First-principles data

Measurements on TiSi (Pnma) find a formation enthalpy of -143 kJ/mol (mass spectrometry). Calculations on TiSi (space group Cmcm) with DFT (PBEsol) yield a formation energy of -0.85 eV per atom.
Calculations on BaMgPO4F (space group No. 15) with r2SCAN+D3(BJ) (remark: doubtful: it includes the strain energy of another functional's geometry) yield a formation energy of -3.27 eV per atom.
With optB88-vdW, we obtain for CoNi3Al2 (space group No. 10) (remark: doubtful: it includes the strain energy of another functional's geometry) a formation energy of -0.41 eV per atom.
Calculations on CaCuSi3 (space group No. 107) with r2SCAN+SOC yield a formation energy of -0.27 eV per atom.
Calculations on NiCu2Si (space group No. 139) with BLYP yield a formation energy of -0.01 eV per atom.
With PET-OMat-S (machine-learned potential), we obtain for K2NaLiS2 (space group No. 115) a formation energy of -1.14 eV per atom.
Calculations on Mg3Y4Al (space group No. 123) with DFT-LDA yield a formation energy of -0.20 eV per atom.
Calculations on PbCd5Te5S (space group R3) with r2SCAN meta-GGA yield a formation energy of -0.52 eV per atom.